formula, space group, system, experimental value, method, remark, result
MgIn₄Te₄ (magnesium indium telluride), "P3̄m1, No. 164", -, -, r2SCAN+rVV10, -, modulus of rigidity 21 GPa; elastic modulus 55 GPa
PdPtSe₂ (palladium platinum selenide), "P4₂/m, No. 84", (120) face, -, r2SCAN+rVV10, -, surface energy per unit area 1.0 J/m^2
SrO, P63/mmc, -, "SrO (Fm-3m): cohesive energy = 5.205 eV per atom; SrO (rock salt, Fm-3m): density = 5.009 g/cm³ (polycrystal)", r2SCAN, -, density 4.24 g/cm³; energy above the lowest-energy combination of other phases 86 meV atom⁻¹; atomization energy per atom 5.21 eV per atom
Rb₂CaO₂ (rubidium calcium oxide), "Pbcn, No. 60", -, -, HSE06, -, calculated energy gap 3.5 eV
ordered Mg₀.₂Zn₀.₈S, "I4̄m2, No. 119", -, -, r2SCAN, -, V/N 20 Å³/atom
NbPS, "Immm, No. 71", compare: mixture, -, LDA against the same mixture relaxed again, -, LDA energy relative to the mixture of competing phases 32 meV atom⁻¹
Rb15Ga(BF4)Br12Cl3, R3m, -, -, r2SCAN+rVV10, -, E_form -2.1 eV per atom
Sc₂O₂Se, "P3̄m1, No. 164", -, -, r2SCAN, -, calculated energy gap 1.4 eV
Cu₂SiSe₂S, "Cc, No. 9", -, -, HSE06, -, calculated lowest direct bandgap 1.74 eV; calculated SOC-corrected band gap 1.72 eV; density 4.83 g/cm³; energy above the lowest-energy combination of other phases 30 meV atom⁻¹
ScLu₂Ba₃Li₃O₉(110) slab, "C222₁, No. 20", -, -, r2SCAN+rVV10, -, ionization energy (IE) calculated with a semilocal XC functional 3.80 eV; EA (semi-local DFT) 0.58 eV
CaTa₂O₄ (calcium tantalum oxide), "Pmm2, No. 25", -, -, HSE06, -, calculated lowest direct bandgap 2.63 eV; calculated SOC-corrected band gap 2.05 eV
intermetallic Fe₂Au, "I4₁/amd, No. 141", -, -, r2SCAN, -, density 12.12 g/cm³; energy above the lowest-energy combination of other phases 89 meV atom⁻¹; atomization energy per atom 4.16 eV per atom; Fermi-level density of states 0.55 per eV per atom
Zr2Ta2C3, C2/m, (31-1) surface, -, r2SCAN, -, surface energy per unit area 2.1 J/m^2
molybdenum trioxide (MoO₃), "P6₃/m, No. 176", -, MoO3 (Pnma): volume = 12.69 Å³/atom (diffraction), r2SCAN, -, V/N 15 Å³/atom
CoNiAlSi₂ (cobalt nickel aluminum silicide), "P3m1, No. 156", -, -, r2SCAN, -, modulus of rigidity 107 GPa; elastic modulus 271 GPa
intermetallic YNi₆Pt₂₄Pb, "P4/mmm, No. 123", -, -, r2SCAN, the magnetic order is undecided, magnetization M 0.3 Bohr magnetons per atom
HfNbO₄ (hafnium niobium oxide), "P2₁/c, No. 14", -, -, r2SCAN, -, energy above the lowest-energy combination of other phases 45 meV atom⁻¹; Fermi-level density of states 0.08 per eV per atom
intermetallic YZr₂, "P6/mmm, No. 191", -, -, r2SCAN, -, V/N 26 Å³/atom
bismuth telluride (Bi₂Te₃), "Fd3̄m, No. 227", -, "Bi2Te3 (R-3m): shear modulus = 18 GPa (polycrystal, 300 K, resonant ultrasound), Young's modulus = 32 GPa", r2SCAN+rVV10, -, modulus of rigidity 2 GPa; elastic modulus 5 GPa
intermetallic YThCu₆Be₄(112̄2) slab, "P6/mmm, No. 191", -, -, r2SCAN, -, WF 3.7 eV
Ru₂Nb₃O₁₀ (ruthenium niobium oxide), "Pna2₁, No. 33", (110) face, -, r2SCAN, -, WF 5.2 eV
intermetallic ScCoAl, "Pnma, No. 62", -, -, PBEsol, -, magnetization M 0.0 Bohr magnetons per atom
NbAlS₂I₅, "C2/m, No. 12", -, -, rev-vdW-DF2, -, magnetization M 0.0 Bohr magnetons per atom
Y₂CrO₆ (yttrium chromium oxide), "Pnma, No. 62", -, -, r2SCAN, -, E_form -3.0 eV per atom
BeAlGe2AsTe, P3m1, -, -, r2SCAN+rVV10, -, V/N 23 Å³/atom
chromium diboride (CrB₂), "R3̄m, No. 166", -, CrB2 (P6/mmm): volume = 7.82 Å³/atom (diffraction), r2SCAN, -, V/N 8 Å³/atom
Cs₂KYH₆ (cesium potassium yttrium hydride), "P2₁, No. 4", (001) face, -, r2SCAN, -, ionization potential (IP) 3.9 eV
langasite-type Zn₃La₃Ge₂SbO₁₄, -, -, -, r2SCAN, -, E_form -2.4 eV per atom
tungsten trioxide (WO₃), "Fd3̄m, No. 227", -, -, r2SCAN+U, -, magnetization M 0.0 Bohr magnetons per atom
MgTi₃N (magnesium titanium nitride), "Pm3̄m, No. 221", -, -, r2SCAN, -, V/N 15 Å³/atom
Al3SbBr6, P63, -, -, r2SCAN+rVV10, -, density 3.42 g/cm³; energy above the lowest-energy combination of other phases 54 meV atom⁻¹; atomization energy per atom 3.28 eV per atom
V₂Lu₂Si₃O₁₂, "I4₁/acd, No. 142", -, -, r2SCAN+U+rVV10, the magnetic order is undecided, maximum local moment m_max 1.54 Bohr magnetons; μ0M 0.00 T; energy advantage of parallel spin alignment over the best alternative arrangement -1 meV per magnetic atom